First-principles data

SrGa₂Te₄ [Cccm]
functional: DFT (PBEsol)
V/N: 32.0 Å3/atom
experiment: volume = 32.54 Å³/atom (diffraction)

Ba₂FeNi₃P₈ [P4̄m2]
functional: DFT-LDA
total magnetic moment per atom: 0.07 μB/atom

tetragonal Cr₂B, biaxially strained by +2% in the (001) plane
functional: r²SCAN+rVV10
calculated band-gap energy: 0.00 eV
experiment: unstrained Cr2B (tetragonal, I4/mcm): band gap = 0 eV (metallic, no gap)

KMoOsO₆ [P312], with the lattice vectors of KCrOsO₆
functional: DFT (PBEsol)
remark: doubtful: two programs disagree under PBEsol
largest atomic spin magnetic moment: 1.718 μ_B

Ta5Au3 [P4/mmm]
functional: HSE06 hybrid DFT
remark: without LO-TO splitting
highest optical phonon frequency at Γ: 188 cm-1

Ca₄Ag₄Bi₃Sb [I4mm]
functional: PET-OMAD-S (machine-learned potential)
ΔE_f: -0.60 eV/atom

Ta₃ReS₆Se₂ [Imm2], biaxially strained by +1.5% in the (010) plane
functional: r²SCAN+D3(BJ)
V/N: 20.0 Å3/atom

PdSnF₆ [R3̄m], with the lattice vectors of PdPbF₆
functional: HSE06 hybrid DFT
calculated band-gap energy: 2.82 eV

low cristobalite (SiO₂)
functional: HSE06 hybrid DFT
calculated minimum vertical band gap: 7.402 eV
G_VRH: 44.09 GPa
Young's modulus E in the Hill approximation: 68.32 GPa
C11: 59.88 GPa
C12: 3.09 GPa
C13: -7.58 GPa
experiment: shear modulus = 39.1 GPa (single crystal, Brillouin scattering), Young's modulus = 65 GPa (low cristobalite, 296 K), C11 = 59.4 GPa (single crystal, Brillouin scattering), C12 = 3.8 GPa (single crystal, Brillouin scattering), C13 = -4.4 GPa (single crystal, Brillouin scattering); SiO2 (P42/mnm): optical gap = 8.75 eV (single crystal, 290 K, optical absorption threshold)

Ni₅CuIn₄ [P4/mmm]
functional: MACE-MPA-0 (machine-learned potential)
G_VRH: 38.57 GPa
Young's modulus E in the Hill approximation: 104.9 GPa
C11: 144.2 GPa
C12: 118.3 GPa
C13: 111.2 GPa
C33: 155.3 GPa

CaMg₅As₄ [P3̄m1], biaxially strained by +2% in the (0001) plane
functional: DFT-LDA
orientationally averaged effective hole mass (harmonic average): 0.184 m₀
strain-induced change in total energy: 6.836 meV per atom
⟨σ_∥⟩ (tension positive): 2.504 GPa

FeNiTe [P3̄m1]
functional: HSE06+D3(BJ)
remark: doubtful: it includes the strain energy of another functional's geometry
ΔE_f: -0.25 eV/atom

TlGaSeTe [R3m]
functional: DFT-LDA
remark: doubtful: it includes the strain energy of another functional's geometry
ΔE_f: -0.16 eV/atom

Ir3Te4 [R-3m], +0.8% biaxial strain in the (11-20) plane
functional: v2-sregTM
DOS within ~0.2 eV of E_F: 0.928 states/eV per atom

Cu2GeSe2Te [Imm2]
functional: r²SCAN-L
remark: doubtful: it includes the strain energy of another functional's geometry
ΔE_f: -0.21 eV/atom

Y₆LuGaO [F4̄3m]
functional: DFT (PBEsol)
V/N: 25.0 Å3/atom